First-principles data

GGA-PBE predicts that FeSi-type RuSi (space group P213) has a volume of 13 Å³/atom.

AM05 predicts that magnesium mercury oxide (MgHg2O3) (space group Cmc21) has a volume of 15 Å³/atom.

GGA-PBE gives intermetallic Ag6ZnMg (space group P4/mmm) a volume of 18 Å³/atom.

Stillinger-Weber (force field) predicts that Hg4SeTe3 (space group P-43m) (-3.6% strain applied along the [111] axis) has a volume of 32 Å³/atom.

GGA-PBEsol gives MgZn4O5 (space group P3m1) (P3m1 order with 10% unlike pairs) a volume of 12 Å³/atom.

GGA-PBE predicts that indium aluminum phosphide (InAl3P4) (space group P3m1) (+3% (11-20) biaxial strain) has a volume of 23 Å³/atom.

SevenNet-0 (machine-learned potential) predicts that manganese magnesium fluoride (Mn2MgF6) (space group P-3m1) (remark: not the ground state) has a volume of 11 Å³/atom.

PET-MAD-S 1.6 (machine-learned potential) predicts that copper indium gallium selenide (Cu2InGaSe4) (space group I-4) (-1% (001) biaxial strain) has a volume of 23 Å³/atom.

Measurements on SiO2 (P6222) find a volume of 13.23 Å³/atom (diffraction). PET-MAD-S 1.6 (machine-learned potential) predicts that high quartz (SiO2) has a volume of 14 Å³/atom.

r²SCAN gives Cu2Ga2HfSnO8 (space group Imm2) a volume of 12 Å³/atom.

Experiment gives unstrained SnSb (Fm-3m) a volume of 28.79 Å³/atom (diffraction). GGA-PBEsol predicts that rocksalt SnSb (+1% (001) biaxial strain) has a volume of 29 Å³/atom.

GFN1-xTB (tight binding) gives Ge3Si7 (space group R3m) (at 6 GPa) a volume of 21 Å³/atom.

GGA-PBE gives barium lead hafnium oxide (Ba2PbHf3O9) (space group P4/mmm) a volume of 15 Å³/atom.

CHGNet 0.3.0+D3(BJ) (machine-learned potential) gives potassium rubidium manganese fluoride (KRbMn2F6) (space group Fm-3m) (+0.75% (001) biaxial strain) a volume of 16 Å³/atom.

PET-OMAD-S (machine-learned potential) gives GeSb2Se4 (space group I-4m2) a volume of 25 Å³/atom.

SevenNet-0 (machine-learned potential) gives SnGe2SiO8 (space group Immm) a volume of 10 Å³/atom.

PBE+D3(BJ) gives NiTa2P3F3 (space group Cm) a volume of 16 Å³/atom.

Measurements on GaAs (F-43m) find a volume of 22.59 Å³/atom (diffraction). rSCAN predicts that B1 GaAs has a volume of 19 Å³/atom.

GGA-PBE predicts that In3Ga2AlN6 (space group Cm) (-0.5% uniaxial strain along [001]) has a volume of 14 Å³/atom.

PET-OMAD-S (machine-learned potential) predicts that indium gallium oxide (InGa3O6) (space group Cm) (at 6 GPa) has a volume of 11 Å³/atom.

MACE-MPA-0 (machine-learned potential) gives IrPdGeSi (space group Pm) (+2.4% biaxial strain in the (100) plane) a volume of 16 Å³/atom.

revPBE predicts that intermetallic AlAg (space group R-3m) has a volume of 17 Å³/atom.

SevenNet-l3i5 (machine-learned potential) predicts that strontium calcium titanium oxide (SrCaTi2O6) (space group Cmmm) (-2% (001) biaxial strain) has a volume of 12 Å³/atom.

GGA-PBE predicts that intermetallic PtNiCu2 (space group C2/m) has a volume of 13 Å³/atom.

Measurements on YVO3 (Pnma) find a volume of 11.14 Å³/atom (diffraction). SevenNet-l3i5 (machine-learned potential) predicts that yttrium vanadium oxide (YVO3) (space group Imma) has a volume of 12 Å³/atom.

GGA-PBE gives HgSnSeTe (space group Ima2) (at 6 GPa) a volume of 25 Å³/atom.

In the lab, CaZrO3 (Pm-3m) shows a volume of 12.99 Å³/atom (diffraction). rigid-ion Morse (force field) predicts that cubic CaZrO3 (space group Pm-3m) (started as Cmmm) has a volume of 14 Å³/atom.

MACE-MPA-0 (machine-learned potential) predicts that WMo5C6 (space group Amm2) (-1% uniaxial strain along [001]) has a volume of 10 Å³/atom.

PET-OMAD-S (machine-learned potential) gives RbYAl8 (space group C2/m) a volume of 21 Å³/atom.

When ZrC (Fm-3m) is measured, the volume is 12.98 Å³/atom (298 K, diffraction). GGA-PBEsol gives cubic ZrC a volume of 13 Å³/atom.

GGA-PBE gives potassium aluminum molybdenum oxide (KAlMo2O8) (space group P-3m1) (at 1.5 GPa) a volume of 16 Å³/atom.

When ZrO2 (P42/nmc) is measured, the volume is 11.16 Å³/atom (diffraction). LDA gives zirconium oxide (ZrO2) (space group P42/nmc) a volume of 11 Å³/atom.